Calculated properties

Q: What does DFT-PBEsol give for InAu$_{7}$O$_{4}$ (C2/m) (remark: doubtful)?
A: The hole mass (harmonic mean over directions) is 1.000 m_e.

Task: estimate the DFT (LDA) result for Ba$_{2}$ZrTiO$_{6}$ (P4/mmm) (under an applied pressure of 10 GPa) (remark: doubtful).
Answer: hole mass (harmonic mean over directions) 1.203 m_e

Task: estimate the DFT-PBEsol result for ZrGeO$_{4}$ (P$\bar{4}$2$_{1}$m).
Answer: hole mass (harmonic mean over directions) 1.944 m_e, shear modulus (Hill average) 107.1 GPa, Young's modulus (Hill average) 275.0 GPa, elastic constant C11 270.2 GPa and elastic constant C12 170.1 GPa

Q: What does DFT-PBEsol give for ScInN2 (C2/m) (-0.8% biaxial strain in the (001) plane)?
A: The hole mass (harmonic mean over directions) is 0.754 m_e, the energy relative to the unstrained cell is 2.118 meV/atom and the mean in-plane stress, positive in tension is -3.380 GPa.

Q: What does DFT (LDA) give for CdZn$_{5}$S$_{3}$Se$_{3}$ (Cm) (biaxially strained by +1.5% in the (100) plane)?
A: The hole mass (harmonic mean over directions) is 0.313 m_e, the energy relative to the unstrained cell is 3.633 meV/atom and the mean in-plane stress, positive in tension is 1.971 GPa.

Q: What does PBE+D3 give for SnSi$_{5}$C$_{6}$ (P3m1)?
A: The hole mass (harmonic mean over directions) is 0.622 m_e.

Task: estimate the WC result for SrPbZr2O6 (I-42m) (remark: doubtful).
Answer: hole mass (harmonic mean over directions) 1.732 m_e

Task: estimate the DFT-PBEsol result for a nanosheet of ZrSnS$_{4}$ (both in-plane lattice constants changed by +1%) (remark: doubtful: the gap is so narrow that the bands may be inverted).
Answer: hole mass (harmonic mean over directions) 0.332 m_e

Task: estimate the revPBE+D3 result for ordered Na$_{0.25}$Rb$_{0.75}$H (C2) (remark: doubtful).
Answer: hole mass (harmonic mean over directions) 1.916 m_e

Task: estimate the AM05 result for ordered In$_{0.5}$Al$_{0.5}$N (P3m1) (biaxially strained by +0.5% in the (0001) plane).
Answer: hole mass (harmonic mean over directions) 0.395 m_e

Q: What does DFT-PBEsol give for ordered GaP$_{0.8}$As$_{0.2}$ (R3m) (-0.8% uniaxial deformation along [1$\bar{1}$00])?
A: The hole mass (harmonic mean over directions) is 0.197 m_e, the energy relative to the unstrained cell is 0.549 meV/atom and the uniaxial stress, positive in tension is -1.065 GPa.

Q: What does DFT-PBE give for t-HfO$_{2}$ (biaxially strained by +4.5% in the (001) plane) (remark: doubtful)?
A: The hole mass (harmonic mean over directions) is 1.313 m_e.

Task: estimate the DFT-r2SCAN result for Li4Cl3Br (C2/m) (+2.4% biaxial strain in the (010) plane, other dimensions held) (remark: doubtful).
Answer: hole mass (harmonic mean over directions) 1.061 m_e

Q: What does DFT-r2SCAN give for SnWO$_{5}$ (Pm) ((001) in-plane biaxial strain of +1.6%, no out-of-plane cell relaxation)?
A: The hole mass (harmonic mean over directions) is 2.064 m_e, the energy relative to the unstrained cell is 8.749 meV/atom and the mean in-plane stress, positive in tension is 6.346 GPa.

Q: What does DFT-PBEsol give for Li8HfO6 (R-3) (+1% biaxial strain in the (0001) plane)?
A: The hole mass (harmonic mean over directions) is 1.207 m_e, the energy relative to the unstrained cell is 1.143 meV/atom and the mean in-plane stress, positive in tension is 2.017 GPa.

When Li2O (Fm-3m) is measured, the Young's modulus is 140 GPa (ceramic), the C11 is 202 GPa (300 K, inelastic neutron scattering) and the C12 is 21.5 GPa (300 K, inelastic neutron scattering).
Task: estimate the PBE+D4 result for Li2O (Fm-3m).
Answer: hole mass (harmonic mean over directions) 1.357 m_e, shear modulus (Hill average) 71.57 GPa, Young's modulus (Hill average) 166.3 GPa, elastic constant C11 208.3 GPa and elastic constant C12 18.93 GPa